Simulation summary

crystal  space group  system  method  remark  top zone-centre optical mode [cm-1]  measured
Mg3S2Se  No. 156  -  DFT (PBEsol)  without LO-TO splitting  371  -
AuIn4  I4/mmm  -  DFT (PBE)  without LO-TO splitting  110  -
Ce2ZrO6  No. 164  -  DFT (PBE)  without LO-TO splitting  541  -
CdZnSeTe  No. 160  -  DFT (PBEsol)  without LO-TO splitting  207  -
KTi2CP  No. 99  -0.75% biaxial strain in the (110) plane  DFT (PBEsol)  without LO-TO splitting  601  -
La3AlGe  No. 221  -  PET-OMat-S (machine-learned potential)  without LO-TO splitting  201  -
PbGe  F-43m  on the lattice of SnGe  PET-MAD-S 1.6 (machine-learned potential)  without LO-TO splitting  217  -
Ge2SiN4  No. 9  -3% uniaxial strain along [010]  r2SCAN meta-GGA  without LO-TO splitting  929  -
Mg4ZrSnO8  No. 216  -  rigid-ion Morse (force field)  without LO-TO splitting  921  -
MgCd2ZnS4  No. 156  -1.2% uniaxial strain along [11-20]  DFT (PBEsol)  without LO-TO splitting  375  -
Zn2Cl3Br  No. 187  -  DFT (PBE)  without LO-TO splitting  280  -
sodium alanate (NaAlH4)  No. 119  -  MACE-MPA-0 (machine-learned potential)  without LO-TO splitting  1806  NaAlH4 (I41/a): highest zone-centre phonon 1762 cm⁻¹ (Raman)
Cd3Mg3S5Se  P3m1  -  PET-OMat-S (machine-learned potential)  without LO-TO splitting  369  -
diamond (carbon)  -  -2% uniaxial strain along [001]  vdW-DF-cx  without LO-TO splitting  1337  unstrained C (diamond, Fd-3m): highest zone-centre phonon 1331 cm⁻¹ (Raman)
In4P2AsSb  No. 115  -  PBE+D3(BJ)  without LO-TO splitting  305  -
PbGe4  No. 119  -  MACE-MPA-0 (machine-learned potential)  without LO-TO splitting  241  -
ZrCd2  I4/mmm  +3% biaxial strain in the (001) plane, other dimensions held  DFT (PBEsol)  without LO-TO splitting  140  -
perovskite potassium nickel trifluoride  No. 221  +1.6% biaxial strain in the (001) plane, other dimensions held  RPBE  doubtful; without LO-TO splitting  363  unstrained KNiF3 (Pm-3m): highest zone-centre phonon 448 cm⁻¹ (at room temperature, by infrared reflectivity)
potassium antimonide (K3Sb)  No. 225  at 2 GPa  r2SCAN meta-GGA  without LO-TO splitting  133  -
MoZrCN  No. 123  -  DFT (PBEsol)  without LO-TO splitting  581  -
Ca2TiRuO6  No. 87  -  DFT (PBEsol)  without LO-TO splitting  803  -
Cs2RbCl3  I4/mmm  -  DFT (PBE)  without LO-TO splitting  125  -
CuGeSeTe  No. 123  -  DFT (PBEsol)  without LO-TO splitting  149  -
CaZrPd6B  No. 99  -  PET-OMat-S (machine-learned potential)  without LO-TO splitting  523  -
tantalum monoboride (TaB)  No. 225  on the lattice of TaC  SevenNet-l3i5 (machine-learned potential)  without LO-TO splitting  623  -
In2GaAlO6  No. 8  -  DFT (PBEsol)  without LO-TO splitting  747  -
Pt2AgZn  No. 47  -2% biaxial strain in the (100) plane  DFT (PBEsol)  without LO-TO splitting  213  -
GeSi3  No. 115  on the lattice of SnSi3  PET-OMAD-S (machine-learned potential)  without LO-TO splitting  421  Si0.75Ge0.25 (diamond-type random alloy, Fd-3m): highest zone-centre phonon 502 cm⁻¹ (film, 300 K, Raman scattering)
rhombohedral Sb  R-3m  at 4.5 GPa  PBE+D3(BJ)  without LO-TO splitting  123  Sb (R-3m) at ambient pressure: highest zone-centre phonon 150.8 cm⁻¹ (single crystal, 290 K, femtosecond pump-probe reflectivity)
SbSe3  No. 123  -  DFT (PBEsol)  without LO-TO splitting  119  -
wurtzite zinc sulfide  No. 186  -  PBE+D3  without LO-TO splitting  342  ZnS (F-43m): highest zone-centre phonon 277.5 cm⁻¹ (16 K, Raman scattering)
Au3La  No. 123  -  PET-OMAD-S (machine-learned potential)  without LO-TO splitting  120  -